First-principles data

- AuCo<sub>2</sub>Fe<sub>2</sub>Ti (space group No. 44): r²SCAN (remark: doubtful; without LO-TO splitting) top zone-centre optical mode 332 cm⁻¹
- Al<sub>2</sub>As<sub>5</sub>Ga<sub>2</sub>In (space group No. 44): r²SCAN (remark: without LO-TO splitting) top zone-centre optical mode 384 cm⁻¹
- ordered WS<sub>0.75</sub>Se<sub>1.25</sub> (space group No. 156), biaxially strained by -1.2% in the (0001) plane: r²SCAN+D3(BJ) (remark: without LO-TO splitting) top zone-centre optical mode 427 cm⁻¹
- MgPb2SnS4 (space group P2/m): GGA-PBEsol (remark: without LO-TO splitting) top zone-centre optical mode 242 cm⁻¹
- zinc-blende CdS (space group No. 216), +1.5% [110]/[001] shear strain: r²SCAN (remark: without LO-TO splitting) top zone-centre optical mode 230 cm⁻¹ [observed: CdS (F-43m): highest zone-centre phonon 246 cm⁻¹ (film, 4.1 nm, 100 K, in situ resonant Raman)]
- KRbCa2AsSb (space group No. 99): PET-OMAD-S (machine-learned potential) (remark: without LO-TO splitting) top zone-centre optical mode 210 cm⁻¹
- As<sub>2</sub>W (space group No. 12), [010] axis strained uniaxially by +3%: r²SCAN (remark: without LO-TO splitting) top zone-centre optical mode 286 cm⁻¹
- S<sub>4</sub>Se<sub>2</sub>Sn<sub>3</sub> (space group No. 12), [010] axis strained uniaxially by -3%: rVV10 (remark: without LO-TO splitting) top zone-centre optical mode 303 cm⁻¹
- BaCuSn<sub>3</sub> (space group No. 107), +1% biaxial strain in (100), no Poisson relaxation: r²SCAN (remark: without LO-TO splitting) top zone-centre optical mode 157 cm⁻¹
- Ba2ScSbO6 (space group Fm-3m), +2.25% biaxial strain in the (001) plane, other dimensions held: r²SCAN (remark: without LO-TO splitting) top zone-centre optical mode 703 cm⁻¹
- SrPdPt2O6 (space group Cmmm): GGA-PBEsol (remark: without LO-TO splitting) top zone-centre optical mode 659 cm⁻¹
- B<sub>2</sub>GeO<sub>6</sub>Zn (space group No. 148): HSE (remark: without LO-TO splitting) top zone-centre optical mode 1269 cm⁻¹
- BaNi<sub>2</sub>P<sub>2</sub> (space group No. 139), biaxially strained by +1.2% in the (001) plane: CHGNet 0.3.0 (machine-learned potential) (remark: without LO-TO splitting) top zone-centre optical mode 259 cm⁻¹
- Ge<sub>6</sub>ScZr<sub>2</sub> (space group No. 191): PET-OMat-S (machine-learned potential) (remark: without LO-TO splitting) top zone-centre optical mode 236 cm⁻¹
- Ag<sub>5</sub>Sr (space group No. 191), +3% biaxial strain in (11-20), no Poisson relaxation: GGA-PBEsol (remark: without LO-TO splitting) top zone-centre optical mode 177 cm⁻¹
- Se<sub>2</sub>V (space group No. 160): HSE06+D3(BJ) (remark: without LO-TO splitting) top zone-centre optical mode 387 cm⁻¹